Computed values

When Zn3O2S(100) surface (Imm2) (t_film = 6.9 Å) is calculated with PBE+D3(BJ), the theoretical Eg (direct) is 1.854 eV.
When Cu2BrCl (P-4m2) is calculated with PBE+SOC, the average volume per atom is 21.6 Å^3/atom.
When CoNiGeSi3 (R3m) is calculated with r²SCAN+SOC, the DOS near EF (about ±0.2 eV) is 0.206 states/eV per atom.
When PbCdSe2 (R-3m) is calculated with PET-OMAD-S (machine-learned potential), the incompressibility is 57 GPa.
We ran PBE on L11 PtCu(11-20) surface (t_film = 5.5 Å) and found that its average nearest-neighbor distance is 2.596 angstrom, its film thickness measured between the outermost atomic centers is 4.005 angstrom and its shortest nearest-neighbor distance is 2.579 angstrom.
We ran PET-MAD-S 1.6+D3(BJ) (machine-learned potential) on a nanosheet of W2MoS4Se2 (Cm) (2-layer slab) and found that its cleavage energy Ecl is 0.50 J m-2.
We ran LDA on HfVGe(001) surface (I4/mmm) (t_film = 7.2 Å) and found that its E_vac − EF is 3.51 eV.
We ran rSCAN on HfZrS2TeSe (C2) and found that its hole effective mass mh* harmonically averaged over directions is 1.431 m_e.
We ran BLYP on Zn substituting for Al (ZnAl) (next to 2 As and 2 P) in Al3P2As (Imm2) (1/15 substitution) (remark: doubtful: it includes the strain energy of another functional's geometry) and found that its substitutional energy is 1.90 eV.
We ran PBEsol on In substituting for Si in NiSi2 (Fm-3m) (1 in 16) and found that its substitutional energy is 1.09 eV.
When 4H-SiC(10-10) surface (10.7 Å slab, dangling bonds saturated with H) is calculated with HSE06@PBE, the electron affinity (EA) is 2.02 eV.
When Ti2CN(10-10) surface (R-3m) (t_film = 3.5 Å) is calculated with PBEsol, the surface energy per unit area is 3.01 J m-2.
We ran PET-MAD-S 1.6 (machine-learned potential) on a neutral Ga vacancy (site 2 of 6) in a sheet of Ga2TeSe (36-atom cell, from the pure elements) and found that its defect formation energy is 1.59 eV.
When CsKCd2Cl6 (Fm-3m) is calculated with revPBE+D3(BJ) (remark: doubtful), the hole effective mass mh* harmonically averaged over directions is 0.643 m_e.
We ran MACE-MPA-0 (machine-learned potential) on a neutral Ge-on-Si antisite (next to 3 Ge, 6 Si and 5 Ti) in Ti2GeSi3 (C222) (24-atom cell, from the pure elements) and found that its defect formation energy is 0.27 eV.
When Hf3ZrC4 (Pmmm) is calculated with PBEsol, the DOS near EF (about ±0.4 eV) is 0.147 states/eV per atom.
We ran r²SCAN+D3(BJ) on Sc substituting for Zr (ScZr) (site 1 of 2) in Hf3Zr2S5Te5 (P3m1) (16.7% Sc doping) and found that its DOS near EF (about ±0.4 eV) is 0.166 states/eV per atom.
We ran r2SCAN on a neutral O vacancy (3-fold site) in MgV2O6 (C2/m) (27-atom cell) and found that its M_tot per cell is 2 μ_B and its largest on-site spin moment is 1.410 μ_B.
We ran PBE+D3(BJ) on a sheet of HfSSe (P21/m) (3 layers) and found that its electron affinity (EA) is 5.12 eV.
We ran PBEsol on MgCd3Zn2O6 (P3m1) and found that its theoretical energy band gap is 0.28 eV.
We ran PBE on the (001) surface of rock-salt YSb (Fm-3m) (6.1 Å film) and found that its E_vac − EF is 4.06 eV.
We ran HSE06@PBE on Ge2BiSbTe5(010) surface (Cm) (t_film = 12.1 Å) (remark: doubtful) and found that its theoretical energy band gap is 1.01 eV.
When a nanosheet of 6R-TaS2 (R3m) (1-layer) is calculated with PBE+D3(BJ), the average nearest-neighbor distance is 2.471 angstrom, the out-of-plane distance between the outermost atoms is 3.083 angstrom and the length of lattice vector a is 3.345 angstrom.
When W3MoSe4Te3S (Pm) is calculated with PET-OMat-S+D3(BJ) (machine-learned potential), the formation energy per atom is -0.44 eV/atom.
When MnBi2Te4 (R-3m) is calculated with LAK, the largest on-site spin moment is 4.325 μ_B. In experiments on MnBi2Te4 (R-3m), the ordered moment is 4.04 μB (for Mn, 10 K, neutron powder diffraction).
When Ga3NAs2 (Cm) is calculated with PBE, the mean nearest-neighbour (NN) distance of nitrogen for a coordination number of 4 is 2.099 angstrom.
We ran r2SCAN on neutral antisite Zr on the Hf sublattice (ZrHf) (site 2 of 2) in Hf3ZrO8 (P2/m) (24-atom supercell, referenced to the pure elements) (remark: doubtful: it includes the strain energy of another functional's geometry) and found that its defect formation energy is 0.41 eV.
When a nanosheet of GaSe is calculated with PBEsol+D3(BJ), the ionization energy is 5.75 eV.
When Sb4SSe2Te3 (Cm) is calculated with LDA, the theoretical Eg (direct) is 0.186 eV.
When a neutral N vacancy (site 6 of 6) in GaAl2N3 (Cm) (24-atom cell) is calculated with PW91 (remark: doubtful), the M_tot per cell is 0.448 μ_B and the largest on-site spin moment is 0.043 μ_B.
We ran LDA on C54-TiSi2(001) surface (t_film = 6.4 Å) and found that its DOS near EF (about ±0.2 eV) is 0.861 states/eV per atom.
We ran PBEsol on the (001) surface of diamond cubic Si (Fd-3m) (20.4 Å film, hydrogen-capped) and found that its ionization energy is 4.78 eV.